wurtzite gallium antimonide, pressurized to 2 GPa
functional: PBEsol
mean atomic volume: 27 Å³/atom

ordered Hf0.5Zr0.5O2 in Cmmm, No. 65, +1.5% (001) biaxial strain, out-of-plane dimension fixed
functional: PBE
average nearest-neighbor distance: 2.117 Å
shortest Hf–neighbor distance in the first coordination shell: 2.111 Å
largest Hf–ligand distance in the first coordination shell: 2.130 Å

alpha-Ga4GeO8, pressurized to 6 GPa
functional: BLYP
mean atomic volume: 11 Å³/atom
experiment: Ga4GeO8 (C2/m) at ambient pressure: volume 10.84 Å³/atom (diffraction)

Ti3Ta2Al11 in P4mm, No. 99
functional: PBE
D(E) averaged from about 0.4 eV below to about 0.4 eV above EF: 0.402 states/eV per atom

Li2AgCl3 in Immm
functional: PW91
remark: doubtful: it includes the strain energy of another functional's geometry
E_f: -1.4 eV per atom

beta-gallium nitride
functional: PET-OMAD-S (machine-learned potential)
mean atomic volume: 11 Å³/atom
experiment: GaN (P63mc): volume 11.52 Å³/atom (diffraction)

Hf2ZrNbO8 in Pmm2, +2% uniaxial strain along [100]
functional: PBEsol
calculated energy gap: 0.0 eV

ordered In0.5Al0.5GaO3 in Cm, No. 8
functional: mBJ
remark: doubtful
mh* (harmonic average over directions): 1.676 mₑ

SnGe2Se2Te in P3m1, No. 156, uniaxial strain ε = -0.75% along [11-20]
functional: CHGNet 0.3.0 (machine-learned potential)
remark: doubtful: it relaxed to a cell whose proportions differ from the given one's by over 8%
mean atomic volume: 27 Å³/atom

TiScO3 in R3c, No. 161
functional: LDA
mean atomic volume: 11 Å³/atom

CaSnS3 in P4mm, No. 99
functional: PBE
crystallographic density Dx: 3.127 g/cc
average nearest-neighbor distance: 2.543 Å
lattice parameter a: 4.668 Å
lattice constant c: 6.213 Å
mean distance between the tin site and the 5 closest atoms: 2.526 Å

RhNi2Fe3 in P3m1, No. 156
functional: PBEsol
crystallographic density Dx: 9.265 g/cc
average nearest-neighbor distance: 2.424 Å
lattice parameter a: 4.022 Å
lattice constant c: 4.963 Å
mean distance between the rhodium site and the 14 closest atoms: 2.638 Å

LiScS2 in R-3m, No. 166, (0001) biaxial strain, ε = -1%
functional: PBE+D3(BJ)-ATM
calculated minimum direct band gap: 2.401 eV

Sc2AuSn in F-43m
functional: PET-MAD-S 1.6 (machine-learned potential)
lowest ω_opt(Γ) (< 0 if imaginary): 79.54 cm-1

Cs2PbF6 in Fm-3m, No. 225
functional: PBE+D3
remark: doubtful
mh* (harmonic average over directions): 7.569 mₑ

Zn4Te2SSe in Amm2
functional: PBE+D4+SOC
mh* (harmonic average over directions): 0.185 mₑ

VTaC2 in P-6, No. 174, (11-20) biaxial strain, ε = +2.4%
functional: r2SCAN
remark: doubtful: the average over energy may be far from the value at the Fermi level itself, and can even change the other way
D(E) averaged from about 0.4 eV below to about 0.4 eV above EF: 0.433 states/eV per atom

copper zinc silicon sulfide in Pmn21, No. 31, (001) biaxial strain, ε = -3.6%
functional: PET-OMat-S (machine-learned potential)
mean atomic volume: 17 Å³/atom
experiment: unstrained Cu2ZnSiS4 (Pmn21): volume 18.26 Å³/atom (296 K, diffraction)

LuOs2Si2 in I4/mmm, No. 139
functional: LDA
calculated energy gap: 0.0 eV

NaCl-type tin selenide
functional: PBEsol
lattice parameter a: 5.947 Å
crystallographic density Dx: 6.242 g/cc
average nearest-neighbor distance: 2.974 Å
shortest distance between tin and a neighbouring atom: 2.974 Å
experiment: a = 6.02 Å (cF8); SnSe (orthorhombic distorted rock salt, Pnma): density 6.18 g/cm³ (300 K)

Al4Se3S in P3m1, +3% biaxial strain in the (0001) plane, other dimensions held
functional: PBE+D3(BJ)
calculated energy gap: 1.2 eV

Al2GaP2As in P3m1, No. 156, uniaxial strain ε = +1% along [11-20]
functional: MACE-MPA-0+D3(BJ) (machine-learned potential)
strain energy: 0.739 meV atom⁻¹
uniaxial stress (+ tensile, − compressive): 1.119 GPa

BaPbSn2O6 in Amm2, No. 38, (001) biaxial strain, ε = -1%
functional: PBEsol
strain energy: 2.628 meV atom⁻¹
average in-plane stress (tensile positive): -3.103 GPa

ordered PbZr0.5Ti0.5O3 in Fm-3m, No. 225
functional: HSE06
calculated minimum direct band gap: 3.556 eV